[HSE06+D3(BJ)] MoSSe (P3m1): calculated widest gap near the Fermi level = 0.965 eV, calculated gap between filled and empty levels = 0.965 eV [lab value: MoSSe (Janus 1H monolayer, P3m1): optical gap = 1.75 eV (monolayer, 77 K, photoluminescence)]
[DFT (r2SCAN)] ordered Na₂AuAs₀.₅Sb₀.₅ (Amm2): calculated widest gap near the Fermi level = 0.549 eV, calculated gap between filled and empty levels = 0.549 eV
[HISS] ordered Sn₀.₂₅Si₀.₂₅Ge₀.₅ (Pm), Ge_{Si}⁰ (next to 4 Ge), 32-atom host supercell: calculated widest gap near the Fermi level = 0.282 eV, calculated gap between filled and empty levels = 0.282 eV
[hybrid DFT (HSE06)] Rb2TeBr6 (I4/m): calculated widest gap near the Fermi level = 2.682 eV, calculated gap between filled and empty levels = 2.682 eV [lab value: Rb2TeBr6 (Fm-3m): optical gap = 2.0 eV (300 K, diffuse reflectance)]
[PBE0-1/3] Sn2Bi10Se9O12 (Amm2), middle pair: calculated widest gap near the Fermi level = 2.162 eV, calculated gap between filled and empty levels = 2.162 eV
[HISS] Zn₂HgPbTe₄ (Pmm2), Teᵢ⁰, 32-atom host supercell: calculated widest gap near the Fermi level = 1.675 eV, calculated gap between filled and empty levels = 1.675 eV
[hybrid DFT (HSE06)] Ta₂LuLaO₈ (P2), W_{Ta} (site 2 of 2), substitution level 1/4: calculated widest gap near the Fermi level = 2.911 eV, calculated gap between filled and empty levels = 2.002 eV, net spin moment of the cell = 1 μB, largest spin moment on one atom = 0.727 μB
[DD-RSH-CAM] Ba4Ta2O9 (P63/m), Bi substituting for Ba (site 3 of 3), 1 in 8 (remark: doubtful): calculated widest gap near the Fermi level = 2.584 eV
[DFT (r2SCAN)] cubic perovskite barium stannate, Nb_{Ba}, substitution level 1/8: calculated widest gap near the Fermi level = 1.499 eV, calculated gap between filled and empty levels = 0.000 eV [lab value: undoped BaSnO3 (cubic perovskite, Pm-3m): band gap = 3.17 eV (single crystal, 5 K, optical absorption)]
[hybrid DFT (HSE06)] In7GaAs8 (P2), Ge substituting for As (site 4 of 4), 1 in 16: calculated widest gap near the Fermi level = 0.327 eV, calculated gap between filled and empty levels = 0.000 eV
[DFT (r2SCAN)] AgCd2InS4 (Cm), Ga substituting for Cd (site 2 of 2), 1 in 8: calculated widest gap near the Fermi level = 0.442 eV, calculated gap between filled and empty levels = 0.000 eV
[HISS] ordered Cd₀.₆Zn₀.₄S₀.₄Te₀.₆ (Imm2): calculated widest gap near the Fermi level = 1.916 eV, calculated gap between filled and empty levels = 1.916 eV
[DFT (r2SCAN)] ordered Ga₀.₃₇₅Al₀.₆₂₅P₀.₆₂₅As₀.₃₇₅ (Cm), Va_{P}⁰ (site 4 of 5), 32-atom host supercell (remark: doubtful): calculated widest gap near the Fermi level = 0.226 eV
[DD-RSH-CAM] β-nickel oxalate, Va_{Ni}⁰, 28-atom host supercell (remark: not the ground state): calculated widest gap near the Fermi level = 3.475 eV, net spin moment of the cell = 4 μB, largest spin moment on one atom = 1.811 μB
[DFT (LDA)] Hf2Zr2SnSe10 (P-3m1): calculated widest gap near the Fermi level = 0.290 eV, calculated gap between filled and empty levels = 0.290 eV
[hybrid DFT (HSE06)] PbCO₂Cl (C2/m), I_{Cl}, substitution level 1/8: calculated widest gap near the Fermi level = 4.138 eV, calculated gap between filled and empty levels = 4.138 eV